DFT results

When FeSi-type RuGe (+2% uniaxial strain along [111], other dimensions held) is calculated with HSE06 hybrid DFT (remark: doubtful), the calculated band gap is 0.55 eV. Experimentally, unstrained RuGe (B20 cubic, P213) has a band gap of 0.15 eV (ceramic, electrical resistivity).
When Li3AgCl4 [R3m] (+2% biaxial strain in the (0001) plane) is calculated with evGW@r²SCAN, the calculated band gap is 5.98 eV.
We ran DD-RSH-CAM on Rb2TaSCl5 [I4mm] and found that its calculated band gap is 4.97 eV.
We ran MS0 on TaNb2Mo5 [I4/mmm] and found that its calculated band gap is 0.00 eV.
We ran revM06 on calcium cyanamide [P63/mmc] and found that its calculated band gap is 6.14 eV.
We ran HSE06 hybrid DFT on Sn3CdZn2O6 [P3m1] and found that its calculated band gap is 0.00 eV.
We ran DFT (PBEsol) on Nb5Ga [P2/m] (+1.5% uniaxial strain along [100], other dimensions held) (remark: doubtful: it relaxed to a cell whose proportions differ from the given one's by over 8%) and found that its calculated band gap is 0.00 eV.
When LaRu [Pm-3m] (on the lattice of YRu) is calculated with OFR2, the calculated band gap is 0.00 eV.
We ran DFT (PBEsol) on KNbO3 [Amm2] (-2.4% biaxial strain in the (001) plane) and found that its calculated band gap is 2.04 eV.
We ran DFT-LDA on CuCdAlS3 [Cm] and found that its calculated band gap is 0.57 eV.
We ran HSE06 hybrid DFT on ordered Mg0.5Zn0.5Hf0.5Ti0.5N2 [P2/m] and found that its calculated band gap is 1.84 eV.
We ran r2SCAN meta-GGA on InB2As2Sb [Imm2] and found that its calculated band gap is 0.00 eV.
We ran HSE06 hybrid DFT on WTlOBr4 [C2/m] (-0.8% biaxial strain in the (100) plane) and found that its calculated band gap is 0.00 eV.
When CaC2N2Se2 [C2/c] (+2.4% uniaxial strain along [010]) is calculated with r²SCAN0, the calculated band gap is 5.05 eV.
We ran GW (G₀W₀@HSE06) on CsInS2 [C2/c] (on the lattice of CsGaS2) and found that its calculated band gap is 4.46 eV.
When Mg3CdHg2Se6 [C2/m] is calculated with HSE06 hybrid DFT, the calculated band gap is 1.80 eV.
When MgZn5Te6 [P3m1] is calculated with WC, the calculated band gap is 1.15 eV.
When Ga2S2Te [I41md] (+0.75% biaxial strain in the (110) plane) is calculated with HSE06 hybrid DFT, the calculated band gap is 3.04 eV.
When RbKO [R-3m] is calculated with r2SCAN meta-GGA, the calculated band gap is 1.99 eV.
We ran HSE06 hybrid DFT on MgCdHg2Te4 [P3m1] and found that its calculated band gap is 0.79 eV.
We ran HSE06 hybrid DFT on tetradymite (Bi2Te2S) and found that its calculated band gap is 0.74 eV. In experiments on Bi2Te2S (R-3m), the band gap is 0.22 eV (polycrystal, from the Seebeck coefficient against temperature).
When rutile SnO2 [P42/mnm] (+2% biaxial strain in the (100) plane) is calculated with mBJ, the calculated band gap is 2.82 eV. When unstrained SnO2 (P42/mnm) is measured, the band gap is 3.6 eV (0 K).
When V5Si [Cmmm] (at 4.5 GPa) is calculated with DFT (PBEsol), the calculated band gap is 0.00 eV.
When ordered Mg0.2Hg0.8Se0.2Te0.8 [R3m] is calculated with HSE06 hybrid DFT, the calculated band gap is 0.00 eV.
We ran DFT (PBEsol) on FrRb2Ag3Bi2 [R-3m] and found that its calculated band gap is 0.93 eV.
When Cu2ScGaSe4 [I-42m] is calculated with HSEsol, the calculated band gap is 1.88 eV.
When Rb3La3S3Te2Se [Cm] (on the lattice of K3La3S3Te2Se) is calculated with HSE06 hybrid DFT, the calculated band gap is 2.64 eV.
We ran DFT-LDA on Cs2ScO6Cl [Fm-3m] and found that its calculated band gap is 0.00 eV.
We ran HSE06 hybrid DFT on InAl2P2N [I-4m2] and found that its calculated band gap is 1.10 eV.
We ran HSE06 hybrid DFT on PtIn2 [Fm-3m] (+2.4% biaxial strain in the (111) plane, other dimensions held) and found that its calculated band gap is 0.00 eV.
We ran PBEsol+DMFT on TiAgZn [P-6m2] and found that its calculated band gap is 0.00 eV.
When Lu2C3N6 [R-3c] is calculated with DFT-LDA, the calculated band gap is 3.83 eV.